Simulation summary

DFT-PBE predicts that the (001) surface of AuGa [Pnma] (6.5 Å film) has a work function φ of 4.0 eV.
r2SCAN+rVV10 predicts that NiAgCu2 (010) [P21/m, No. 11] (t_film = 5.3 Å) has a work function φ of 4.3 eV.
As measured, TiN (Fm-3m) has a work function of 4.6 eV. DFT-PBE gives the (110) surface of rock-salt TiN [Fm-3m] (7.5 Å film) a work function φ of 3.1 eV.
DFT-PBEsol predicts that Cu4Al3 (100) [C2/m, No. 12] (t_film = 4.2 Å) has a work function φ of 4.5 eV.
PBE+rVV10L predicts that TiW (010) [Cmmm, No. 65] (t_film = 6.8 Å) has a work function φ of 4.8 eV.
PW91 predicts that cubic titanium hydride (111) (t_film = 10.2 Å) has a work function φ of 4.2 eV.
DFT-PBEsol predicts that ordered Hf0.5Ti0.5Si (010) [Pmn21, No. 31] (t_film = 6.6 Å) has a work function φ of 2.9 eV.
DFT (LDA) predicts that TiMoAl6 (010) [C2/m, No. 12] (t_film = 7.6 Å) has a work function φ of 4.5 eV.
DFT-PBEsol predicts that RuNiGeSi (100) [P21, No. 4] (t_film = 9.4 Å) has a work function φ of 4.4 eV.
DFT-PBE gives CoNiAl5 (010) [Cm, No. 8] (t_film = 4.2 Å) a work function φ of 4.2 eV.
DFT-PBEsol gives AuSn2 (100) [Pbca, No. 61] (t_film = 3.5 Å) a work function φ of 4.5 eV.
DFT-PBE gives ordered Mg0.6Zn0.4O (100) [C2/m, No. 12] (t_film = 4.4 Å) a work function φ of 5.1 eV.
DFT (LDA) predicts that CoCuSn2 (11-20) [P-3m1, No. 164] (t_film = 4.0 Å) has a work function φ of 4.7 eV.
DFT-PBE gives TiMoN (110) [I41md, No. 109] (t_film = 5.9 Å) a work function φ of 3.5 eV.
DFT-PBE gives AlCo (11-20) [P-6m2, No. 187] (t_film = 5.4 Å) a work function φ of 3.9 eV.
DFT (LDA) gives the (100) surface of Ta2AsP [Imm2] (6.7 Å film) a work function φ of 5.0 eV.
DFT-PBE gives the (001) surface of CoPdGeSi [P21] (14.1 Å film) a work function φ of 4.6 eV.
DFT-PBEsol gives the (110) surface of HfZrN2 [P4/mmm] (4.6 Å film) a work function φ of 2.9 eV.
RPBE+D3 predicts that a neutral As-on-S antisite (site 2 of 3) in a sheet of As4S3Se3 (30-atom cell) (remark: doubtful) has a work function φ of 5.0 eV.
PBE+D3(BJ) predicts that a sheet of NbWS3Se [Cm] (1 layer) (remark: doubtful) has a work function φ of 5.8 eV.
DFT-PBEsol predicts that Mg3Sn (111) [Pm-3m, No. 221] (t_film = 5.1 Å) has a work function φ of 3.8 eV.
r2SCAN+D4 gives a (111) film of LiAl3 (about 12 Å thick, with In for the outermost Al) a work function φ of 3.9 eV.
WC predicts that the (100) surface of dinickel boride (Ni2B) [I4/mcm, No. 140] (t_film = 7.4 Å) has a work function φ of 4.5 eV.
optB88-vdW predicts that a (001) surface slab of AuSn4 (~10 Å thick) has a work function φ of 4.6 eV.
DFT (r2SCAN) predicts that a (0001) film of Fe3Co2 (about 8 Å thick ({111} on the underlying cubic axes), with Mn for the outermost Co) has a work function φ of 3.5 eV.
DFT-PBE gives CrMnTe2 (110) [P4/mmm, No. 123] (t_film = 8.6 Å) a work function φ of 4.1 eV.
As measured, Fe (Im-3m) has a work function of 4.81 eV ((111) face). WC predicts that the (111) surface of Fe [Fm-3m] (9.8 Å film) (remark: doubtful) has a work function φ of 5.3 eV.
PW91 gives the (100) surface of indium bismuthide (InBi) [P4/nmm, No. 129] (t_film = 9.9 Å) a work function φ of 4.0 eV.
DFT-PBEsol predicts that a (001) surface slab of dicopper antimonide (Cu2Sb) (≈12 Å thick, Sb → As substitution at the outermost Sb sites) has a work function φ of 4.6 eV.
DFT (LDA) predicts that a sheet of ZrSnSe4 has a work function φ of 6.0 eV.
r2SCAN+D3(BJ)+SOC gives an atomically thin sheet of W2NbS4Se2 [Cm, No. 8] (1L) a work function φ of 5.7 eV.
DFT-PBE gives the (100) surface of IrO2 [P42/mnm] (4.5 Å film) a work function φ of 5.9 eV.